Q: What does RPBE give for ZnPb4 in Ccce (remark: doubtful)?
A: The N(E) within ~0.4 eV of E_F is 0.440 states/eV per atom.

Task: estimate the DFT-PBEsol result for C2Mo2NbSi2W in P3m1 (2 + 2 superlattice).
Answer: N(E) within ~0.4 eV of E_F 0.526 states/eV per atom

Q: What does DFT-PBEsol give for C2Hf2O2SnTi in Pm (1 + 1 superlattice)?
A: The N(E) within ~0.4 eV of E_F is 0.260 states/eV per atom.

Q: What does DFT-PBE give for Ge3Ni4Si in Pm?
A: The N(E) within ~0.4 eV of E_F is 0.323 states/eV per atom.

Q: What does DFT-PBEsol give for CuNi2Pt in P3m1?
A: The N(E) within ~0.4 eV of E_F is 1.236 states/eV per atom, the spin polarization P close to the Fermi level is -57.39 % and the highest spin moment of any atom is 0.706 μB.

Task: estimate the optB88-vdW result for NW in P63/mmc.
Answer: N(E) within ~0.4 eV of E_F 0.349 states/eV per atom

Task: estimate the DFT-PBE result for tetragonal Si2W in I4/mmm.
Answer: N(E) within ~0.4 eV of E_F 0.136 states/eV per atom, Voigt–Reuss–Hill shear modulus 190.2 GPa, E_VRH 442.2 GPa, c11 421.5 GPa, c12 114.1 GPa and c13 92.52 GPa
When Si2W (I4/mmm) is measured, the shear modulus is 204 GPa, the Young's modulus is 468 GPa, the C11 is 442.8 GPa, the C12 is 121.7 GPa and the C13 is 81 GPa.

Task: estimate the DFT-r2SCAN result for CoFe2Mn in P-6m2.
Answer: N(E) within ~0.4 eV of E_F 0.945 states/eV per atom, spin polarization P close to the Fermi level -67.72 % and highest spin moment of any atom 3.212 μB

Task: estimate the DFT-r2SCAN result for Ag2InSn in P2/m (1 + 1 superlattice).
Answer: N(E) within ~0.4 eV of E_F 0.327 states/eV per atom

Task: estimate the DFT-PBE result for GePbSi2Ti4 in Pmmm (1 + 1 superlattice) (remark: doubtful: the cell's symmetry or starting geometry may have kept it from a lower structure).
Answer: N(E) within ~0.4 eV of E_F 0.729 states/eV per atom

Task: estimate the AM05 result for Ag2Th in P6/mmm.
Answer: N(E) within ~0.4 eV of E_F 0.673 states/eV per atom

Task: estimate the DFT-r2SCAN result for CeCuSn in P63/mmc (remark: doubtful: the average over energy may be far from the value at the Fermi level itself, and can even change the other way).
Answer: N(E) within ~0.4 eV of E_F 1.086 states/eV per atom and spin polarization P close to the Fermi level 75.45 %